Simulation summary

Pd, Sb<sub>Pd</sub> center, 1 out of 27
functional: r2SCAN meta-GGA
a-axis lattice constant: 3.921 Å
mean distance between the dopant and its 12 nearest neighbours: 2.776 Å
change in average atomic volume: 1.125 %

SrCa<sub>3</sub>Cu<sub>4</sub> (space group #156)
functional: HSE06 hybrid DFT
mean density of states in a window of roughly ±0.4 eV centred on E<sub>F</sub>: 0.504 states/eV per atom

MgZnS<sub>2</sub> (11-20) surface (space group #156), 7.8 Å slab
functional: PBEsol+D3
ionization energy: 6.30 eV

InAlB<sub>2</sub>N<sub>4</sub> (space group #25)
functional: r²SCAN+D3(BJ)
calculated largest E<sub>g</sub> near the Fermi energy: 2.614 eV
calculated energy separation between the highest filled and lowest empty states: 2.614 eV

Mg<sub>2</sub>Ru<sub>2</sub>Sn (100) surface (space group #127), 13.2 Å slab
functional: DFT (PBEsol)
mean density of states in a window of roughly ±0.2 eV centred on E<sub>F</sub>: 0.949 states/eV per atom

Ta<sub>4</sub>CN (space group #12), V<sub>Ta</sub><sup>0</sup> center (next to 2 C and 1 N), periodic cell with 36 atoms
functional: r²SCAN+SOC
mean density of states in a window of roughly ±0.4 eV centred on E<sub>F</sub>: 0.330 states/eV per atom

Pb<sub>4</sub>SnSSe<sub>4</sub> (100) surface (space group #87), 14.3 Å slab
functional: EV93
ionization energy: 3.93 eV

Ti2Pd9Ge (space group P4/mmm), Au substituting for Pd (site 3 of 4), 1 in 36
functional: DFT (PBEsol)
ΔE<sub>sub</sub>: 0.37 eV

B8 MgTe, Ru<sub>Mg</sub> center, 1 out of 24
functional: HSE06 hybrid DFT
calculated largest E<sub>g</sub> near the Fermi energy: 1.480 eV
calculated energy separation between the highest filled and lowest empty states: 1.480 eV
experiment: undoped MgTe (F-43m): band gap 3.6 eV

Cd<sub>2</sub>Zn<sub>3</sub>S<sub>5</sub> (space group #8), V<sub>Cd</sub><sup>0</sup> center (site 1 of 2), 30-atom host supercell, chemical potentials taken from the elemental phases
functional: DFT-LDA
remark: doubtful: it includes the strain energy of another functional's geometry
defect formation energy: 4.00 eV

valentinite (Sb<sub>2</sub>O<sub>3</sub>), (001)-oriented surface, 5.4 Å slab
functional: r2SCAN meta-GGA
average nearest-neighbor distance ⟨d<sub>NN</sub>⟩: 1.981 Å
height difference between the highest and lowest nuclei in the film: 4.692 Å
shortest interatomic distance: 1.969 Å

SrMg<sub>2</sub>Sn<sub>2</sub> (100) surface (space group #129), 7.1 Å slab
functional: MS-PBEl
remark: doubtful: it includes the strain energy of another functional's geometry
surface energy per unit area: 0.60 J m-2